DFT results

- RuNbO4 [Cmmm], +1.5% shear strain between [001] and [010]: GGA-PBE net magnetic moment μ 0.2 μB/atom
- TaTiO4 [I4_1md]: GGA-PBEsol net magnetic moment μ 0.2 μB/atom
- ScBiFe2O6 [R3]: GGA-PBE (remark: not the ground state) net magnetic moment μ 1.0 μB/atom
- MoLu2N2O2 [P-6m2], pressure: 2.5 GPa: HSEsol net magnetic moment μ 0.2 μB/atom
- Al8Mn4La [I4/mmm], under biaxial strain of -2.25% in the (001) plane: GGA-PBEsol net magnetic moment μ 0.6 μB/atom
- MnFe2Cs5O6 [I-42d]: PBE+U net magnetic moment μ 0.9 μB/atom
- Ru2PbBaO6 [Imm2]: GGA-PBE net magnetic moment μ 0.4 μB/atom
- VFeRu2 [Fm-3m]: GGA-PBEsol net magnetic moment μ 1.0 μB/atom
- CrLiCsO3 [Cmcm]: r²SCAN net magnetic moment μ 0.0 μB/atom
- Heusler MnFe2Al [Fm-3m]: DFT-LDA (remark: not the ground state) net magnetic moment μ 0.5 μB/atom; vs expt.: saturation moment per atom = 0.395 μB (magnetization)
- HfCo5La3O14 [P1]: r²SCAN net magnetic moment μ 0.2 μB/atom
- NiPt2Fe [P4/mmm]: GGA-PBE net magnetic moment μ 1.2 μB/atom
- Fe6CoPt [P4/mmm]: r²SCAN net magnetic moment μ 2.5 μB/atom
- SnZnCu2O4 [P-3m1], under biaxial strain of +2.25% in the (0001) plane: AM05 net magnetic moment μ 0.0 μB/atom
- VCl3, sheet, +4.5% biaxial strain in its plane: r²SCAN net magnetic moment μ 0.5 μB/atom
- NiCo2Rh [Pmm2], uniaxial strain ∥ [010]: +2.4%, transverse dimensions constant: GGA-PBEsol net magnetic moment μ 1.2 μB/atom
- VMg4N4 [P-43m], AFM stacking of FM (110) layers: GGA-PBEsol net magnetic moment μ 0.0 μB/atom
- NiPdNa3O4 [Cmcm]: PBE+U net magnetic moment μ 0.1 μB/atom
- Fe5Si3 [P63/mcm], -2.4% biaxial strain in the (0001) plane: DFT-LDA net magnetic moment μ 0.9 μB/atom; vs expt.: unstrained Fe5Si3 (D8_8 (Mn5Si3 type), P63/mcm): saturation moment per atom = 0.606 μB (0 K)
- Sn2Mn2O7 [Fd-3m]: PBE+U net magnetic moment μ 0.7 μB/atom
- CoCrAs [P-62m]: DFT-LDA (remark: not the ground state) net magnetic moment μ 1.0 μB/atom
- cubic K2ReBr6 [Fm-3m]: GGA-PBEsol (remark: not the ground state) net magnetic moment μ 0.3 μB/atom
- NiO [R-3m], -2.4% uniaxial strain parallel to [0001]: DFT-LDA net magnetic moment μ 0.0 μB/atom
- perovskite VSrO3, AFM stacking of FM (110) layers: GGA-PBE (remark: doubtful) net magnetic moment μ 0.0 μB/atom
- Zr3VO8 [Pm-3m]: GGA-PBEsol net magnetic moment μ 0.1 μB/atom
- CuIn2GeO6 [P-6m2], +1.5% biaxial strain in the (11-20) plane: DFT-LDA net magnetic moment μ 0.1 μB/atom
- MnP-type FeP [Pnma], +1.12% shear strain between [010] and [001]: GGA-PBEsol net magnetic moment μ 0.0 μB/atom
- MnCoOS [Cm]: TPSS net magnetic moment μ 0.0 μB/atom
- CrAgSeTe [R3m]: MS2 net magnetic moment μ 0.8 μB/atom
- NiHI [P6_3/mmc], same cell size and shape as VHI: GGA-PBE net magnetic moment μ 0.0 μB/atom
- TaWCrN3 [P-6]: GGA-PBE net magnetic moment μ 0.4 μB/atom
- VCuO2 [P63/mmc], at 3 GPa: GGA-PBE net magnetic moment μ 0.5 μB/atom